Simulation summary

Crystal, Symmetry, System, Method, Remark, Result, experiment
LuHCl, -, 2D slab, optB88-vdW, -, E_vac − E_F 3.3 eV, -
Rb2PbSnF6, R3, "O-for-F substitution (next to 1 Sn), 1 out of 24", DFT-HSE06, "doubtful: a missing or small moment may come from starting with too little spin, or none", substitution energy 3.1 eV, -
Au2Ag3, C2/m, -, DFT-PBEsol, -, density of electronic states g(E) within roughly 0.2 eV on either side of the Fermi level 0.260 states/eV per atom; modulus of rigidity (Hill average) 34.11 GPa; Young's modulus E in the Hill approximation 94.67 GPa; polycrystalline Poisson's ratio ν (Hill average) 0.388; polycrystalline longitudinal elastic wave velocity v_l 3.617 km s⁻¹; S-wave velocity of the polycrystalline material 1.549 km s⁻¹, -
BaZrO3 (barium zirconium oxide), I4/mcm, "Pt-for-Zr substitution, 1 out of 8", DFT-HSE06, doubtful, calculated largest energy gap near the Fermi level 3.752 eV; calculated energy of the lowest unoccupied state relative to the highest occupied state 3.752 eV, "undoped BaZrO3 (cubic perovskite, Pm-3m): band gap 4.74 eV (UV-visible transmittance)"
HgSe, Pnma, -, HSE06+D3(BJ), doubtful: it includes the strain energy of another functional's geometry, formation enthalpy -0.2 eV per atom, "HgSe (F-43m): formation enthalpy -10.35 kcal/mol, or -0.2244 eV/atom (298 K)"
CrFe3Sb4(10-10) surface, P-3m1, 10.2-Å-thick slab, DFT-r2SCAN, -, net magnetization 1.1 μB/atom, -
Sn3O4 (tritin tetraoxide), Pbam, "(100) face, 18.2-Å-thick slab", DFT-PBEsol, -, valence band maximum below the vacuum level 5.3 eV, -
Hf5NbFe4, P4/mmm, "(110) surface, 8.8 Å film", TM, -, E_vac − E_F 4.3 eV, -
Y2PdAs2, P63mc, "Ni substituting for Pd, 1 in 8", DFT-HSE06, -, density of electronic states g(E) within roughly 0.4 eV on either side of the Fermi level 0.135 states/eV per atom, -
SnAsSe3, R3m, -, r2SCAN+D3(BJ), -, formation enthalpy -0.2 eV per atom, -
TlInTiF6, Cm, "S substituting for F (site 3 of 4), 1 in 24", DFT-HSE06, -, calculated largest energy gap near the Fermi level 1.445 eV; calculated energy of the lowest unoccupied state relative to the highest occupied state 1.445 eV; cell spin magnetic moment 1 μ_B; largest single-site spin moment (m_max) 0.200 μ_B, -
AgSbGa2S5, -, "Ru-for-Sb substitution in a sheet, 1 out of 4", DFT-PBEsol, "doubtful: the moment doesn't fit the electron count, so bands are partly filled on this k-mesh", cell spin magnetic moment 0.725 μ_B; largest single-site spin moment (m_max) 0.068 μ_B, -